We ran DFT-PBE on CaCu5-type YCu₅ (space group No. 191) and found that its density of states at the Fermi level is 0.551 states/eV per atom.
We ran PW91 on tetragonal SrCaCu₂O₄ (space group No. 139) ((001) in-plane biaxial strain of -0.5%) and found that its volume is 12.8 Å³ per atom.
We ran PET-OMat-S (machine-learned potential) on trigonal Zn₂SSe (space group No. 156) ((0001) in-plane biaxial strain of +0.8%) and found that its energy relative to the unstrained cell is 1.157 meV/atom and its mean in-plane stress, positive in tension is 1.028 GPa.
When rhombohedral BaCO₃ (space group No. 160) is calculated with PBE+D3 (remark: doubtful: it includes the strain energy of another functional's geometry), the energy relative to the P63/mmc structure is -72.77 meV/atom.
When orthorhombic Hf₂ZrNb₂N₅ (space group No. 71) ((001) in-plane biaxial strain of +2.25%) is calculated with DFT-PBEsol, the density of states within about 0.2 eV of the Fermi level is 0.463 states/eV per atom, the energy relative to the unstrained cell is 17.69 meV/atom and the mean in-plane stress, positive in tension is 10.85 GPa.
We ran DFT-PBE on delafossite AgScO₂ and found that its lowest optical phonon at the zone centre (negative if imaginary) is 93.05 cm⁻¹.
We ran DFT-r2SCAN on hexagonal ReB₂ (uniaxially strained by -1% along [11̄00]) and found that its lowest optical phonon at the zone centre (negative if imaginary) is 153.1 cm⁻¹.
When trigonal Pt₄S₃Se₃Te₂ (space group No. 156) is calculated with optB88-vdW (remark: doubtful: it includes the strain energy of another functional's geometry), the energy of formation is 0.06 eV per atom.
We ran DFT-PBE on trigonal Pb₃Si₅ (space group No. 156) and found that its density of states within about 0.2 eV of the Fermi level is 0.261 states/eV per atom.
When cubic PrO₂ (under 4 GPa) is calculated with DFT-r2SCAN, the volume is 12.9 Å³ per atom. In the lab, PrO2 (Fm-3m) at ambient pressure shows a volume of 13.08 Å³/atom (diffraction).
We ran DFT-PBEsol on monoclinic GeHf₂N₄ (space group No. 6) and found that its lowest optical phonon at the zone centre (negative if imaginary) is 32.64 cm⁻¹, its mean electronic relative permittivity is 6.506 and its long-wavelength refractive index (mean over directions) is 2.551.
We ran DFT-r2SCAN on a sheet of SnPtS2Se2 (remark: doubtful) and found that its electron affinity is 4.62 eV.